First-principles data

Q: What does MEAM (force field) give for D022 VPt3 (+2% biaxial strain parallel to (100))?
A: The energy relative to the unstrained structure is 11.88 meV per atom and the mean in-plane stress (negative in compression) is 6.915 GPa.

Q: What does TM give for tantalum niobium titanium sulfide (Ta2NbTiS8) [No. 25] (remark: doubtful: it includes the strain energy of another functional's geometry)?
A: The formation energy is -1.18 eV atom⁻¹.

Task: estimate the MS0 result for Ba2SbZnN [No. 123].
Answer: formation energy -0.32 eV atom⁻¹

Task: estimate the r2SCAN result for beryllium mercury zinc oxide (Be2HgZn3O6) [No. 156].
Answer: formation energy -1.67 eV atom⁻¹

Task: estimate the WC result for V4GeSiN2 [No. 187].
Answer: computed electronic band gap 0.00 eV

Task: estimate the r2SCAN+D3(BJ)-ATM result for Sr2ScO3Cl [P4/nmm].
Answer: formation energy -3.39 eV atom⁻¹

Q: What does r2SCAN give for Ga2BiAsO8 [Cmmm]?
A: The computed min. direct gap is 0.313 eV.

Task: estimate the PBEsol result for Sr2CAs2BrI [No. 8] (remark: doubtful).
Answer: average high-frequency dielectric constant 6.069 and isotropically averaged refractive index n(λ → ∞) 2.463

Q: What does PBEsol give for B1 AlN (-2% biaxial strain parallel to (110)) (remark: without LO-TO splitting)?
A: The top zone-centre optical mode is 547 cm⁻¹.
As measured, AlN (F-43m) has a highest zone-centre phonon of 646 cm⁻¹ (film, infrared spectroscopic ellipsometry).

Task: estimate the LDA result for Sr2LaHfO6 [C2/m].
Answer: density of states within about 0.4 eV of the Fermi energy 0.952 states/eV per atom

Task: estimate the r2SCAN result for Ag2GaBS4 [No. 82].
Answer: me* 0.22 mₑ

Q: What does PET-OMat-S (machine-learned potential) give for platinum aluminum silicide (PtAl4Si) [No. 123]?
A: The average volume per atom is 17.7 Å³ per atom.

Q: What does HSE06 give for intermetallic VCo [No. 221] (same cell size and shape as VRu)?
A: The computed electronic band gap is 0.00 eV.

Task: estimate the PBEsol result for HfAgNiAl [P63mc] (on the lattice of HfPdNiAl).
Answer: density of states within about 0.2 eV of the Fermi energy 0.579 states/eV per atom

Q: What does r2SCAN give for intermetallic MgPt3In2 [No. 164]?
A: The formation energy is -0.64 eV atom⁻¹.

Task: estimate the r2SCAN result for strontium magnesium phosphide (Sr2MgP2) [No. 36].
Answer: me* 0.39 mₑ

Task: estimate the WC result for magnesium zinc oxide (Mg3ZnO4) [No. 187].
Answer: average volume per atom 11.3 Å³ per atom

Task: estimate the PBEsol result for strontium zinc gallium germanide (SrZn2GaGe) [No. 107] (remark: without LO-TO splitting).
Answer: top zone-centre optical mode 223 cm⁻¹

Task: estimate the HSEsol result for In4SbPBi2 [No. 82].
Answer: average volume per atom 32.8 Å³ per atom

Task: estimate the GFN1-xTB (tight binding) result for B2NP [No. 31] (pressurized to 3 GPa).
Answer: average volume per atom 8.7 Å³ per atom

Q: What does r2SCAN give for beta-Ga2O3 (-1% biaxial strain parallel to (001)) (remark: without LO-TO splitting)?
A: The top zone-centre optical mode is 768 cm⁻¹.
In the lab, unstrained Ga2O3 (beta, monoclinic, C2/m) shows a highest zone-centre phonon of 767.3 cm⁻¹ (293 K, polarized micro-Raman).

Q: What does PET-OMat-S+D3(BJ) (machine-learned potential) give for sodium mercury aluminum sulfide (NaHg2AlS4) [No. 121]?
A: The average volume per atom is 23.9 Å³ per atom.

Q: What does r2SCAN give for argyrodite Li6PO5Cl?
A: The formation energy is -2.42 eV atom⁻¹.

Q: What does r2SCAN give for intermetallic TiZr3 [No. 25] (remark: doubtful)?
A: The mean magnitude of the group velocity on the Fermi surface is 2.951 10⁵ m/s.

Q: What does PBEsol give for MgAu2SiSe4 [No. 31] (remark: doubtful)?
A: The total (electronic + ionic) dielectric constant is 13.3.

Task: estimate the HSE06 result for tin silicide (SnSi7) [No. 6].
Answer: computed electronic band gap 0.44 eV

Task: estimate the PBEsol result for intermetallic CdVPd2 [No. 123] (remark: without LO-TO splitting).
Answer: top zone-centre optical mode 276 cm⁻¹

Task: estimate the MACE-MPA-0 (machine-learned potential) result for Nb6As5P [No. 189].
Answer: average volume per atom 17.2 Å³ per atom

Task: estimate the MACE-MPA-0 (machine-learned potential) result for Pr2Zr2O5S2 [No. 139] (remark: without LO-TO splitting).
Answer: top zone-centre optical mode 830 cm⁻¹

Task: estimate the PBEsol result for CsNaMnTe2 [I-4m2].
Answer: ω_max(Γ) of the simulation cell 241.0 cm⁻¹ and max. atomic spin moment ms 4.467 μB

Q: What does HSE06 give for Cd4HgSeTe4 [I-4m2]?
A: The formation energy is -0.56 eV atom⁻¹.

Q: What does PBEsol+D3(BJ) give for intermetallic Ba2MgIn3 [No. 8] (remark: doubtful: it includes the strain energy of another functional's geometry)?
A: The formation energy is -0.44 eV atom⁻¹.